WRh in Pmma | DFT-r2SCAN | density: 16.29 g/cm³ | mean distance to the nearest neighbour: 2.706 Å | lattice constant a: 4.423 Å | lattice constant b: 2.743 Å | lattice constant c: 4.820 Å | mean distance from the W site to its 12 nearest neighbours: 2.744 Å
Mg2YPd3 in P4/mmm | DFT-PBEsol | volume: 17.4 Å³ per atom
HfCdGa2 in C2/m | r²SCAN+D3(BJ)-ATM | volume: 17.7 Å³ per atom
AlPSiS in P3m1 | PBEsol0 | theoretical band gap: 2.27 eV
ordered Na2Se0.75S0.25 in Pm-3m | PET-MAD-S 1.6+D3(BJ) (machine-learned potential) | shear modulus (Hill average): 17.06 GPa | Young's modulus (Hill average): 42.21 GPa | highest zone-centre vibration of the computed cell: 246.5 cm⁻¹ | energy of mixing from Na2S and Na2Se in the Fm-3m structure: 2.597 meV/atom | Poisson's ratio (Hill average): 0.237 | longitudinal speed of sound in a polycrystal: 4.390 km/s
ZrNbSe4 in I-4m2 | LDA (VWN) | density of states within about 0.2 eV of the Fermi level: 0.395 states/eV per atom
PtTe5 in P2/m, shear strain of +3.38% between the [010] and [100] directions | DFT-HSE06 (remark: without LO-TO splitting) | top optical phonon: 174 cm⁻¹
Mg2SnSiAs4 in I-4 | DFT (LDA) | volume: 24.8 Å³ per atom
ordered PtS0.5Se0.5 in P-4m2, -3% axial strain in the [110] direction | SG4 | lowest optical phonon at the zone centre (negative if imaginary): 95.06 cm⁻¹
Mg3CuS3Se in Cm, on the lattice of Mg3CdS3Se | DFT-HSE06 | theoretical band gap: 0.00 eV
YH2S2Cl in P21/m | BEEF-vdW | mean electron mass: 0.94 electron masses
Hf3Zn2CdGa6 in C2/m | DFT-r2SCAN | density of states within about 0.4 eV of the Fermi level: 0.269 states/eV per atom | highest zone-centre vibration of the computed cell: 213.7 cm⁻¹ | energy of mixing from HfZnGa2 and HfCdGa2 in the P4/mmm structure: 9.926 meV/atom
PbAg2Se2 in P-3m1 | vdW-DF2 | shear modulus (Hill average): 12.72 GPa | Young's modulus (Hill average): 34.62 GPa | elastic constant C11: 57.97 GPa | elastic constant C12: 31.41 GPa | elastic constant C13: 32.64 GPa
Y3ScC2 in R-3m | DFT-r2SCAN | volume: 21.8 Å³ per atom
γ′-Ni3Al in Pm-3m, under biaxial strain of +3.6% in the (110) plane, other dimensions fixed | EAM (force field) | lowest optical phonon at the zone centre (negative if imaginary): 188.1 cm⁻¹
TaRh in P4/mmm | DFT (LDA) (remark: doubtful: it includes the strain energy of another functional's geometry) | energy of formation: -0.49 eV per atom
Sb6O8S in R-3 | DFT-r2SCAN | static permittivity: 68.6
ordered MoGe0.5Si1.5 in P4mm | DFT-r2SCAN | volume: 13.8 Å³ per atom
SnGe2Si3N8 in R-3m | DFT (LDA) | lowest optical phonon at the zone centre (negative if imaginary): 182.7 cm⁻¹
TiTe2 in Pbcn | HSE12+SOC | theoretical band gap: 0.00 eV [lab value: TiTe2 (P-3m1): band gap 0 eV (metallic, no gap)]
CdCN2 in R-3m, shear strain of +2.4% between the [11-20] and [1-100] directions | DFT (LDA) (remark: without LO-TO splitting) | top optical phonon: 2057 cm⁻¹
CaCu2SiO4 in I-42m | DFT-PBEsol (remark: doubtful: the gap is so narrow that the bands may be inverted) | hole mass (harmonic mean over directions): 2.338 m_e
Nb3In in P4/mmm | DFT-PBEsol | resistivity at 300 K: 25.5 μΩ cm
ZnSc2SnN4 in I-4, same cell size and shape as ZnAl2SnN4 | DFT-HSE06 | theoretical band gap: 3.81 eV
Ta2RuN in P-6m2 | DFT-HSE06 | density of states within about 0.2 eV of the Fermi level: 0.754 states/eV per atom | mean Fermi velocity: 3.248 10⁵ m/s
AuIn2SbTe2 in I-4m2 | DFT-r2SCAN | density: 6.530 g/cm³ | mean distance to the nearest neighbour: 2.784 Å | lattice constant a: 4.603 Å | lattice constant c: 19.29 Å | mean distance from the Au site to its 4 nearest neighbours: 2.743 Å
Al4NAs3 in Pmm2, same cell size and shape as Ga4NAs3 | r²SCAN+D3(BJ) | density of states within about 0.2 eV of the Fermi level: 0.020 states/eV per atom
Sr2Ir2GaGe in P4mm | DFT-PBEsol | density of states within about 0.2 eV of the Fermi level: 0.511 states/eV per atom
GeBiTe3 in R-3, +3% axial strain in the [1-100] direction | PET-OMat-S+D3(BJ) (machine-learned potential) | volume: 32.4 Å³ per atom
Li4Sr3Sn2N6 in C2/m | DFT-PBEsol | mean electronic relative permittivity: 6.100 | long-wavelength refractive index (mean over directions): 2.470
Ga4TeS3 in P3m1, -1.5% biaxial strain in the (0001) plane | ωB97X | theoretical band gap: 4.97 eV
AuSnAs in R3m | PBEsol+D3 | volume: 27.5 Å³ per atom